First-principles data

formula; symmetry; system; theory; result; expt.
rhombohedral CdO6PbY2; R3; same cell size and shape as CdBi2PbO6; r²SCAN; "mean nearest-neighbour distance 2.259 angstrom; average Y-site bond length (6 nearest neighbors) 2.337 angstrom"; -
RuRh; Pmma; -; HSEsol; computed band-gap energy 0.0 eV; -
orthorhombic GeO2SiSr6; Imm2; -; HSE; computed band-gap energy 0.6 eV; -
tetragonal Co2HfSi2; I4/mmm; biaxial ε∥ = -0.75%, (100) plane; CHGNet 0.3.0 (machine-learned potential); lowest Γ-point phonon frequency excluding acoustic modes (imaginary reported as negative) 42.30 cm^-1; -
D022 InPd3; -; biaxial ε∥ = -1%, (110) plane; r²SCAN; "unit-cell edge length a 4.129 angstrom; lattice parameter c 7.446 angstrom; ρ_calc 11.36 g/cc; mean nearest-neighbour distance 2.780 angstrom; d_min(Pd–first shell) 2.780 angstrom; longest Pd bond length in the first coordination shell 2.952 angstrom"; unstrained InPd3 (I4/mmm): a = 4.1, c = 7.476 Å
orthorhombic Al4Mo3Rh; Cmmm; -; HISS; electronic density of states near the Fermi level (within about 0.2 eV) 0.395 states/eV per atom; -
rhombohedral AcCsSeTe; R3m; under uniaxial strain of +1% in the [11-20] direction, other dimensions fixed; r²SCAN; "energy relative to the unstrained structure 0.638 meV per atom; uniaxial stress (+ tensile, − compressive) 0.475 GPa"; -
Zr3S4Se2; C2/m; -; r²SCAN+D3(BJ); "ρ_calc 4.335 g/cc; mean nearest-neighbour distance 2.577 angstrom; unit-cell edge length a 13.68 angstrom; lattice parameter b 3.708 angstrom; lattice parameter c 8.742 angstrom; conventional-cell β 104.7 degrees"; -